Computed values

BeCdGeS2O2 (No. 5) was studied in r²SCAN+D3(BJ), where its computed energy band gap equals 1.82 eV.
K2NaLiSSe (No. 25) (-0.5% isotropic strain within the (100) plane) was studied in WC, where its computed energy band gap equals 2.49 eV.
Within HSE06 hybrid DFT, Ta4Al2CN (No. 164) is found to have a computed energy band gap of 0.00 eV.
Within HSE06 hybrid DFT, K2AlO2F (P-3m1) is found to have a computed energy band gap of 6.00 eV.
dehydroxylated pyrophyllite (Al2Si4O11) (No. 2) was studied in DD-PBE0, where its computed energy band gap equals 8.67 eV.
Within HSEsol, Cu2SnS3 (dicopper tin trisulfide) (No. 44) (remark: doubtful) is found to have a computed energy band gap of 0.59 eV.
In experiments on Ni3Sn (P63/mmc), the band gap is 0 eV (metallic, no gap). Within optB88-vdW, D019 Ni3Sn is found to have a computed energy band gap of 0.00 eV.
Within HSE06 hybrid DFT, Ag2ZnIn (I-4m2) is found to have a computed energy band gap of 0.00 eV.
Experiment gives FeCo (phase not stated) a band gap of 0 eV (metallic, no gap). Within DFT (PBEsol), tetragonal FeCo is found to have a computed energy band gap of 0.00 eV.
Within DD-r²SCANH, Ba2HFI2 (No. 115) (-0.8% uniaxial strain parallel to [110]) is found to have a computed energy band gap of 5.59 eV.
LiBS2 (lithium metathioborate) (No. 122) was studied in r²SCANh, where its computed energy band gap equals 3.35 eV.
intermetallic Hg5AuCu2 (No. 139) was studied in HSE06 hybrid DFT, where its computed energy band gap equals 0.00 eV.
Within HSE06 hybrid DFT, KAg2Cl3 (Immm) is found to have a computed energy band gap of 2.75 eV.
GdCuO2 (gadolinium copper oxide) (No. 194) (pressurized to 3 GPa) was studied in DD-r²SCANH, where its computed energy band gap equals 4.19 eV.
intermetallic Ti3Mo (No. 74) was studied in HSE06 hybrid DFT, where its computed energy band gap equals 0.00 eV.
Within r²SCAN+SOC, anosovite-type tantalum(V) nitride is found to have a computed energy band gap of 1.61 eV.